rhombohedral UHfN2 (#166)
functional: r²SCAN
theoretical band gap: 0.00 eV

orthorhombic Li2Se (#62)
functional: HSE
theoretical band gap: 4.14 eV

hexagonal BaRh3PbBi (#187)
functional: r²SCAN
theoretical band gap: 0.00 eV

MgCrF6 (R-3)
functional: HSE
theoretical band gap: 3.12 eV

tetragonal NaBF4 (#121)
functional: GW (G₀W₀@r²SCAN)
theoretical band gap: 13.81 eV

tetragonal Ti3Sb (#140)
functional: GGA-PBE
theoretical band gap: 0.00 eV
experiment: Ti3Sb (phase not stated): band gap = 0 eV (a metal, no gap)

K3Ru4P5 (C2/m)
functional: r²SCAN+rVV10
theoretical band gap: 0.00 eV

trigonal K3Nb3O6(BO3)2 (#157)
functional: HSE
theoretical band gap: 4.18 eV

orthorhombic YMoN3 (#33)
functional: HSE
theoretical band gap: 2.09 eV

Rb5OI2Br (P4/mmm)
functional: r²SCAN+rVV10
theoretical band gap: 0.94 eV

triclinic BaPbBr4 (#2)
functional: HSE
theoretical band gap: 4.42 eV

KNaCaPb (F-43m)
functional: HSE
theoretical band gap: 0.49 eV

tetragonal Li2SrGeTe4 (#121)
functional: HSE
theoretical band gap: 0.74 eV

rhombohedral YCuOSe (#166)
functional: an optimally tuned hybrid with spin-orbit coupling
theoretical band gap: 2.47 eV
experiment: YCuOSe (P4/nmm): optical gap = 2.58 eV (polycrystal, bulk sample)

orthorhombic Cd(OH)2 (#31)
functional: HSE
theoretical band gap: 3.41 eV
experiment: Cd(OH)2 (P-3m1): band gap = 4.45 eV (nanostructure, 40 nm, optical absorption)

rhombohedral CaNi3 (#166)
functional: r²SCAN+rVV10
theoretical band gap: 0.00 eV
experiment: band gap = 0 eV (a metal, no gap)

tetragonal Rb2NaGdF6 (#87)
functional: HSE
theoretical band gap: 8.45 eV

tetragonal La4Co2Cu5Si8 (#111)
functional: r²SCAN
theoretical band gap: 0.00 eV

hexagonal BaTaNbO6 (#188)
functional: r²SCAN
theoretical band gap: 4.18 eV

rhombohedral Na4NbS2F3 (#160)
functional: HSE06+D3
theoretical band gap: 1.76 eV

BaFe2O4 (Imm2)
functional: r²SCAN+U
theoretical band gap: 3.53 eV

monoclinic KFeHfTe4 (#8)
functional: HSE
theoretical band gap: 0.83 eV

tetragonal Rb2HfOF4 (#123)
functional: DD-r²SCANH with spin-orbit coupling
theoretical band gap: 9.35 eV

CIPS (CuInP2S6) (#9)
functional: HSE
theoretical band gap: 2.61 eV